DFT results

| compound | symmetry | case | theory | remark | result | measured |
|---|---|---|---|---|---|---|
| Sr2Ca2SiGe | Imma, orthorhombic | - | r2SCAN | - | electron effective mass 0.38 m0 | - |
| Mn2IrO4 | Cmmm, orthorhombic | - | v2-sregTM | - | largest atomic spin magnetic moment 4.150 μB | - |
| GaAl4PAs4 | Imm2, orthorhombic | - | PET-OMAD-S (machine-learned potential) | without LO-TO splitting | highest Γ-point phonon frequency 419 cm^-1 | - |
| Ru3Ga2B2 | Cmmm, orthorhombic | +3.6% [001] uniaxial strain, lateral dimensions fixed | r²SCAN+SOC | - | calculated band-gap energy 0.00 eV | - |
| Mo2Ir | Cmcm, orthorhombic | - | N12 | - | D(E) averaged from about 0.2 eV below to about 0.2 eV above E_F 0.897 states/eV per atom | - |
| n-butane (C4H10) | - | -3.6% isotropic strain within the (001) plane | r²SCAN+D3(BJ) | doubtful: two programs disagree under rVV10 | cell volume per atom 7.1 Å³ per atom | - |
| ZrTiVTe6 | Cm, monoclinic | - | r2SCAN | not the ground state | D(E) averaged from about 0.2 eV below to about 0.2 eV above E_F 0.374 states/eV per atom; electron spin polarization in an energy window around E_F 43.38 %; largest atomic spin magnetic moment 1.860 μB | - |
| B2Al2P3Sb | Cm, monoclinic | - | r²SCANh | - | cell volume per atom 17.5 Å³ per atom | - |
| BaCo2O3 | Cmmm, orthorhombic | - | PBEsol | - | cell volume per atom 14.3 Å³ per atom | - |
| Ta2NbTe4 | Pm | - | r2SCAN | - | cell volume per atom 26.3 Å³ per atom | - |
| LaGa2 | P6/mmm | -1% uniaxial strain along [1-100] | PET-OMat-S (machine-learned potential) | - | cell volume per atom 24.0 Å³ per atom | unstrained LaGa2 (P6/mmm): volume = 23.71 Å³/atom (diffraction) |
| Hf4TaC5 | I4/m, tetragonal | - | PET-OMat-S (machine-learned potential) | without LO-TO splitting | highest Γ-point phonon frequency 629 cm^-1 | - |